Q: What does r2SCAN give for RbKGeF$_{6}$ (P312)?
A: The calculated smallest direct gap is 6.823 eV.

Q: What does GLLB-SC give for C$_{2}$N$_{2}$S$_{3}$ (Pnma) (at 4 GPa)?
A: The calculated smallest direct gap is 3.886 eV.

Q: What does r2SCAN+D4 give for AlGa$_{4}$NP$_{4}$ (R3m) (-3% biaxial strain in the (0001) plane)?
A: The calculated smallest direct gap is 0.367 eV.

Q: What does PBE0 give for ScGe3O6H3 (R3m) (at 1.5 GPa)?
A: The calculated smallest direct gap is 3.983 eV.

Task: estimate the r2SCAN+D3(BJ) result for WMo$_{2}$S$_{4}$Se$_{2}$ (P3m1).
Answer: calculated smallest direct gap 0.735 eV

Task: estimate the M06-HF result for Cs2Rb2KCuBi2 (R-3m).
Answer: calculated smallest direct gap 4.819 eV

Task: estimate the evGW0@r2SCAN result for Sc$_{3}$GaAl$_{4}$N$_{8}$ (Cm) (+2% biaxial strain in the (010) plane).
Answer: calculated smallest direct gap 4.614 eV

Q: What does PBEsol give for YLuMg$_{2}$P$_{2}$O$_{2}$ (P2/m)?
A: The calculated smallest direct gap is 1.848 eV.

Task: estimate the HSE06 result for NaAlS2 (R-3m).
Answer: calculated smallest direct gap 2.052 eV

Task: estimate the HSE06@PBE result for HgBeS$_{2}$ (R3m).
Answer: calculated smallest direct gap 1.873 eV

Task: estimate the r2SCAN result for InAl$_{3}$BN$_{5}$ (R3m).
Answer: calculated smallest direct gap 1.431 eV

Q: What does HSE06 give for Ba2ZrS2Te2 (I4/mmm)?
A: The calculated smallest direct gap is 0.606 eV.

Task: estimate the HSE06 result for pseudobrookite-type magnesium dititanate (-1.6% biaxial strain in the (010) plane).
Answer: calculated smallest direct gap 4.472 eV
Experiment gives unstrained MgTi2O5 (Cmcm) a band gap of 3.6 eV (298 K).

Task: estimate the r2SCAN+rVV10 result for ScTaS$_{4}$ (P2/m) (+2.4% biaxial strain in the (100) plane, other dimensions held).
Answer: calculated smallest direct gap 0.636 eV

Task: estimate the DD-PBE0 result for aluminum nitride (F$\bar{4}$3m) (at 12 GPa).
Answer: calculated smallest direct gap 6.559 eV
Measurements on AlN (F-43m) find a smallest direct gap of 5.93 eV (film, spectroscopic ellipsometry).

Q: What does GW (G0W0@HSE06) give for Cs$_{2}$BiSbO$_{4}$ (C2)?
A: The calculated smallest direct gap is 4.123 eV.

Q: What does HSE06 give for Sn$_{4}$Se$_{3}$SC$_{4}$N$_{4}$F$_{4}$ (Pm) (+1.5% biaxial strain in the (001) plane)?
A: The calculated smallest direct gap is 3.592 eV.

Task: estimate the GW (G0W0@r2SCAN) result for CuNbO3 (P21/c) (+2% biaxial strain in the (001) plane).
Answer: calculated smallest direct gap 1.397 eV and median energy of the optical transitions 4.678 eV
Experimentally, unstrained CuNbO3 (C2/m) has a smallest direct gap of 2.09 eV (powder, diffuse reflectance).

Q: What does HSE06 give for zinc-blende magnesium selenide (F$\bar{4}$3m) (+3% biaxial strain in the (001) plane, other dimensions held)?
A: The calculated smallest direct gap is 3.309 eV, the median energy of the optical transitions is 7.116 eV, the energy relative to the unstrained cell is 14.46 meV/atom and the mean in-plane stress, positive in tension is 2.832 GPa.
As measured, unstrained MgSe (zincblende, F-43m) has a band gap of 4.0 eV.

Q: What does HSE06+D3 give for carbon dioxide (Pnma) (at 2 GPa)?
A: The calculated smallest direct gap is 8.623 eV.

Q: What does DD-r2SCANH give for Be$_{2}$CuInTe$_{4}$ (I$\bar{4}$2m)?
A: The calculated smallest direct gap is 2.141 eV.

Q: What does r2SCAN give for C10H8I2N2Pt (C2/c)?
A: The calculated smallest direct gap is 1.800 eV.

Q: What does HSE06 give for MgCd$_{4}$Zn$_{3}$S$_{8}$ (P3m1) (+0.8% uniaxial strain along [0001])?
A: The calculated smallest direct gap is 2.340 eV.

Task: estimate the HSE06 result for scandium sesquisulfide (Fddd) (+2.4% biaxial strain in the (001) plane, other dimensions held).
Answer: calculated smallest direct gap 2.132 eV, hole mass (harmonic mean over directions) 0.451 m_e, energy relative to the unstrained cell 10.41 meV/atom and mean in-plane stress, positive in tension 3.090 GPa
When unstrained Sc2S3 (Fddd) is measured, the band gap is 2.8 eV.